L12-ordered Fe$_{3}$Pt was studied in PBE, where its volume per atom equals 13.0 A^3/atom. In the lab, it shows a volume of 12.97 Å³/atom (diffraction).
Within PET-OMAD-S+D3(BJ) (machine-learned potential), monoclinic AgAlSSe (Cc) is found to have a volume per atom of 21.5 A^3/atom.